At the PET-OMat-S (machine-learned potential) level, MgScAgTl (F-43m) shows a longitudinal speed of sound in a polycrystal of 3.572 km/s, a transverse speed of sound in a polycrystal of 1.874 km/s and an elastic Debye temperature of 226.1 K.

At the PBE level, Mg2Sn (Fm-3m) (on the lattice of Mg2Ge) shows a longitudinal speed of sound in a polycrystal of 5.521 km/s, a transverse speed of sound in a polycrystal of 2.843 km/s and an elastic Debye temperature of 337.8 K.

At the optB88-vdW level, SiGe (P63/mmc) shows a longitudinal speed of sound in a polycrystal of 4.605 km/s, a transverse speed of sound in a polycrystal of 2.344 km/s and an elastic Debye temperature of 291.4 K.

At the SevenNet-l3i5 (machine-learned potential) level, cubic ScN (Fm-3m, No. 225) (constrained to the InN lattice) shows a longitudinal speed of sound in a polycrystal of 7.746 km/s, a transverse speed of sound in a polycrystal of 4.866 km/s and an elastic Debye temperature of 677.2 K. In the lab, unstrained ScN (Fm-3m) shows a Debye temperature of 721 K.

According to SevenNet-l3i5 (machine-learned potential), cubic Ti₃Ru₅ (Im-3m, No. 229) has a longitudinal speed of sound in a polycrystal of 6.067 km/s, a transverse speed of sound in a polycrystal of 2.707 km/s and an elastic Debye temperature of 372.5 K.

At the PBEsol level, orthorhombic Al₃PAs₂ (Imm2, No. 44) shows a longitudinal speed of sound in a polycrystal of 6.346 km/s, a transverse speed of sound in a polycrystal of 3.553 km/s and an elastic Debye temperature of 419.8 K.

According to MACE-MPA-0 (machine-learned potential), half-Heusler ScNiSb has a longitudinal speed of sound in a polycrystal of 5.631 km/s, a transverse speed of sound in a polycrystal of 3.183 km/s and an elastic Debye temperature of 394.9 K.

According to PBEsol, cubic LiCdBi (F-43m, No. 216) (constrained to the LiMgBi lattice) has a longitudinal speed of sound in a polycrystal of 3.037 km/s, a transverse speed of sound in a polycrystal of 1.613 km/s and an elastic Debye temperature of 181.8 K.

According to PET-MAD-S 1.6 (machine-learned potential), fluorite-type CuAl₂ has a longitudinal speed of sound in a polycrystal of 6.774 km/s, a transverse speed of sound in a polycrystal of 3.973 km/s and an elastic Debye temperature of 521.0 K. Measurements on CuAl2 (I4/mcm) find a Debye temperature of 402 K (single crystal, from elastic constants, pulse-echo-overlap elastic constants at 4.2 K).

At the PBE level, tetragonal IrMn (P4/mmm, No. 123) (remark: not the ground state) shows a longitudinal speed of sound in a polycrystal of 5.732 km/s, a transverse speed of sound in a polycrystal of 3.420 km/s and an elastic Debye temperature of 480.0 K.

At the LDA level, orthorhombic B₄P₂AsSb (Pmm2, No. 25) shows a longitudinal speed of sound in a polycrystal of 8.283 km/s, a transverse speed of sound in a polycrystal of 5.330 km/s and an elastic Debye temperature of 737.7 K.

According to PET-OMat-S (machine-learned potential), cubic PbBi (Fm-3m, No. 225) has a longitudinal speed of sound in a polycrystal of 2.510 km/s, a transverse speed of sound in a polycrystal of 1.179 km/s and an elastic Debye temperature of 121.4 K.

At the SevenNet-0 (machine-learned potential) level, L12 ThRh₃ shows a longitudinal speed of sound in a polycrystal of 4.169 km/s, a transverse speed of sound in a polycrystal of 1.767 km/s and an elastic Debye temperature of 228.0 K.

At the optB88-vdW level, cubic Laves phase NaPt₂ shows a longitudinal speed of sound in a polycrystal of 4.206 km/s, a transverse speed of sound in a polycrystal of 2.370 km/s and an elastic Debye temperature of 298.8 K.

At the MACE-MPA-0 (machine-learned potential) level, cubic CaSiO₃ perovskite (Pm-3m, No. 221) shows a longitudinal speed of sound in a polycrystal of 10.46 km/s, a transverse speed of sound in a polycrystal of 6.416 km/s and an elastic Debye temperature of 1001 K. Experimentally, CaSiO3 (wollastonite, P-1) has a longitudinal speed of sound of 7.48 km/s, a transverse speed of sound of 4.26 km/s and a Debye temperature of 594 K (from elastic constants).

At the MACE-MPA-0 (machine-learned potential) level, cubic Mg₄TeO₇ (F-43m, No. 216) shows a longitudinal speed of sound in a polycrystal of 6.812 km/s, a transverse speed of sound in a polycrystal of 3.413 km/s and an elastic Debye temperature of 476.8 K.